DFT results

Calculations on C10H12Br2CuN4O2 (P-1) with r2SCAN+D3(BJ)-ATM yield a volume per atom of 10.7 Å3/atom. Experiment gives it a volume of 10.84 Å³/atom (123 K, diffraction).